GaBNP (space group P3m1, trigonal), at 2 GPa by r2SCAN+D3(BJ) -> cell volume per atom 11.7 Å³ per atom
YCo2P2 (space group I4/mmm, tetragonal), -0.8% biaxial strain in the (100) plane by r2SCAN meta-GGA -> cell volume per atom 13.6 Å³ per atom
MnSTe (space group F-43m, cubic) by HISS -> cell volume per atom 18.4 Å³ per atom
Ag2Ge (space group P-1, triclinic) by HSEsol -> cell volume per atom 17.1 Å³ per atom
InSnSe3 (space group P-31m, trigonal) by DFT-LDA -> cell volume per atom 26.6 Å³ per atom
MgZnTiSnO6 (space group R3) by r2SCAN+D3(BJ) -> cell volume per atom 10.7 Å³ per atom
V5Ni (space group Cmmm, orthorhombic), at 4.5 GPa by HISS -> cell volume per atom 12.2 Å³ per atom
orthorhombic RuB2, +0.5% biaxial strain in the (010) plane by DFT (PBEsol) -> cell volume per atom 8.9 Å³ per atom [experiment: unstrained RuB2 (Pmmn): volume = 8.97 Å³/atom (diffraction)]
K2Ag2ThS4 (space group C2/m, monoclinic), +1.6% uniaxial strain along [100] by r2SCAN meta-GGA -> cell volume per atom 25.5 Å³ per atom
PtAl7 (space group P2/m, monoclinic) by r2SCAN meta-GGA -> cell volume per atom 15.4 Å³ per atom
In2B2PSbAs2 (space group Pm, monoclinic) by r2SCAN meta-GGA -> cell volume per atom 20.8 Å³ per atom
Ba3SrPb2S8 (space group C2) by r2SCAN meta-GGA -> cell volume per atom 30.3 Å³ per atom
As3SbSe2Te4 (space group R3m, rhombohedral) by rVV10 -> cell volume per atom 28.5 Å³ per atom
Hf2Pd3Ag (space group P4mm, tetragonal), +1% uniaxial strain along [001] by HSE06 hybrid DFT -> cell volume per atom 17.4 Å³ per atom
SrPdO3 (space group P6322, hexagonal) by SevenNet-0 (machine-learned potential) -> cell volume per atom 15.8 Å³ per atom
scheelite-type BaWO4 (space group I41/a, tetragonal), at 4.5 GPa by PET-OMat-S (machine-learned potential) -> cell volume per atom 16.5 Å³ per atom
CsNaAg2Te2 (space group P-3m1, trigonal) by r2SCAN meta-GGA -> cell volume per atom 31.3 Å³ per atom
Mg2Zn3STe4 (space group R3m, rhombohedral), +0.5% biaxial strain in the (11-20) plane by r2SCAN meta-GGA -> cell volume per atom 28.5 Å³ per atom
GaBiS3 (space group P21/m, monoclinic) by r2SCAN+rVV10+SOC -> cell volume per atom 23.9 Å³ per atom
In2AlPTe3 (space group Cm, monoclinic) by DFT-LDA -> cell volume per atom 29.6 Å³ per atom
B2PAs (space group P-4m2, tetragonal), at 12 GPa by r2SCAN meta-GGA -> cell volume per atom 11.8 Å³ per atom
Cu2GaBTe4 (space group I-4), +0.5% uniaxial strain along [100] by r2SCAN+D4 -> cell volume per atom 24.2 Å³ per atom
Ir4Sb4Se3S (space group R3) by r2SCAN meta-GGA -> cell volume per atom 19.8 Å³ per atom
PdAgCu (space group P3m1) by SevenNet-l3i5 (machine-learned potential) -> cell volume per atom 15.1 Å³ per atom
Rb3Br2Cl (space group Cmcm, orthorhombic) by DFT (PBEsol) -> cell volume per atom 38.4 Å³ per atom
fluorite-type AuAl2, -1.5% biaxial strain in the (111) plane by SCAN -> cell volume per atom 17.5 Å³ per atom [experiment: unstrained AuAl2 (Fm-3m): volume = 18.00 Å³/atom (diffraction)]
PtTeSe (space group P3m1, trigonal) by HSE06 hybrid DFT -> cell volume per atom 23.4 Å³ per atom
RbCs4AuP2 (space group R-3m, rhombohedral) by SCAN+rVV10 -> cell volume per atom 36.5 Å³ per atom
Mn2RuGa3 (space group P4/mmm, tetragonal) by r2SCAN+rVV10 -> cell volume per atom 14.0 Å³ per atom
GaB2P3 (space group P3m1, trigonal) by SevenNet-0 (machine-learned potential) -> cell volume per atom 14.1 Å³ per atom
chalcopyrite ZnSnSb2, +1.2% biaxial strain in the (001) plane by HSE06 hybrid DFT -> cell volume per atom 32.1 Å³ per atom
Rb2LiAgThO4 (space group Cm, monoclinic) by DFT (PBEsol) -> cell volume per atom 17.3 Å³ per atom